Calculated properties

r²SCAN gives Al4Gd4O11 (Pm) (remark: without LO-TO splitting) a highest Γ-point phonon frequency of 740 cm-1.

r²SCAN+U gives NaV2O4 (Pmmn) (remark: has imaginary modes; without LO-TO splitting) a highest Γ-point phonon frequency of 699 cm-1.

r²SCAN gives PtMgBi2O6 (P21/c) (remark: without LO-TO splitting) a highest Γ-point phonon frequency of 639 cm-1.

r²SCAN+U gives Ni2Te3O8 (C2/c) (remark: without LO-TO splitting) a highest Γ-point phonon frequency of 755 cm-1.

r²SCAN predicts that Rh2O3(II)-type In2O3 (remark: without LO-TO splitting) has a highest Γ-point phonon frequency of 619 cm-1. As measured, In2O3 (cubic bixbyite, Ia-3) has a highest zone-centre phonon of 636.2 cm⁻¹ (single crystal, 10 K, Raman spectroscopy).

r²SCAN+U predicts that LiNbO3-type SnMnO3 (remark: without LO-TO splitting) has a highest Γ-point phonon frequency of 694 cm-1.

r²SCAN+U predicts that FeMnBaF7 (P21/c) (remark: without LO-TO splitting) has a highest Γ-point phonon frequency of 541 cm-1.

r²SCAN+rVV10 gives Bi2TeSe2 (Immm) (remark: has imaginary modes; without LO-TO splitting) a highest Γ-point phonon frequency of 144 cm-1. When Bi2TeSe2 (rhombohedral tetradymite-type, R-3m) is measured, the highest zone-centre phonon is 159 cm⁻¹ (300 K, polarised micro-Raman).

r²SCAN+U predicts that MnGdLiO3 (Cmcm) (remark: has imaginary modes; without LO-TO splitting) has a highest Γ-point phonon frequency of 612 cm-1.

r²SCAN+U predicts that RuFeBa4O8 (Cmmm) (remark: without LO-TO splitting) has a highest Γ-point phonon frequency of 685 cm-1.

r²SCAN+rVV10 predicts that NaOH (P21/m) (remark: has imaginary modes; without LO-TO splitting) has a highest Γ-point phonon frequency of 3775 cm-1.

r²SCAN predicts that IrAlF6 (R-3) (remark: without LO-TO splitting) has a highest Γ-point phonon frequency of 668 cm-1.